First-principles data

## tetragonal intermetallic FePdPt2 in P4/mmm, no. 123
PET-OMat-S (machine-learned potential) results
C44: 97.06 GPa
ν (Hill average): 0.321
longitudinal wave speed cL in a polycrystal: 4.274 km/s
vt (polycrystal): 2.195 km/s
elastic-constant Debye temperature TD: 298.1 K

## rhombohedral RbMgP3O6 in R3, no. 146
MACE-MPA-0 (machine-learned potential) results
C44: 15.97 GPa
ν (Hill average): 0.341
longitudinal wave speed cL in a polycrystal: 3.965 km/s
vt (polycrystal): 1.949 km/s
elastic-constant Debye temperature TD: 252.6 K

## tetragonal rubidium lithium mercury selenide (RbLiHgSe2) in I-4m2, no. 119
PET-OMAD-S (machine-learned potential) results
C44: 8.80 GPa
ν (Hill average): 0.281
longitudinal wave speed cL in a polycrystal: 2.642 km/s
vt (polycrystal): 1.458 km/s
elastic-constant Debye temperature TD: 163.3 K

## trigonal lithium hafnium phosphide (Li2HfP2) in P-3m1, no. 164
HSE06 results
C44: 56.83 GPa
ν (Hill average): 0.187
longitudinal wave speed cL in a polycrystal: 5.413 km/s
vt (polycrystal): 3.359 km/s
elastic-constant Debye temperature TD: 431.4 K

## hexagonal francium lutetium telluride (FrLuTe2) in P6_3/mmc, no. 194
PET-MAD-S 1.6+D3(BJ) (machine-learned potential) results
C44: 17.14 GPa
ν (Hill average): 0.245
longitudinal wave speed cL in a polycrystal: 2.748 km/s
vt (polycrystal): 1.598 km/s
elastic-constant Debye temperature TD: 157.1 K

## trigonal Hg6SSe2Te3 in P3m1, no. 156
PET-OMAD-S (machine-learned potential) results
C44: 10.54 GPa
ν (Hill average): 0.374
longitudinal wave speed cL in a polycrystal: 2.785 km/s
vt (polycrystal): 1.249 km/s
elastic-constant Debye temperature TD: 133.4 K

## LiNbO3-type magnesium titanium trioxide
rigid-ion Morse (force field) results
C44: 97.96 GPa
ν (Hill average): 0.274
longitudinal wave speed cL in a polycrystal: 9.266 km/s
vt (polycrystal): 5.170 km/s
elastic-constant Debye temperature TD: 788.1 K
measured: MgTiO3 (R-3): Debye temperature = 687 K (from elastic constants, from the density and sound velocities measured by Liebermann); MgTiO3 (ilmenite structure, R-3): longitudinal speed of sound = 8.38 km/s (polycrystal), transverse speed of sound = 4.49 km/s (polycrystal)

## tetragonal magnesium cadmium telluride (MgCd3Te4) in I-42m, no. 121
PET-OMAD-S (machine-learned potential) results
C44: 17.11 GPa
ν (Hill average): 0.358
longitudinal wave speed cL in a polycrystal: 3.196 km/s
vt (polycrystal): 1.502 km/s
elastic-constant Debye temperature TD: 155.4 K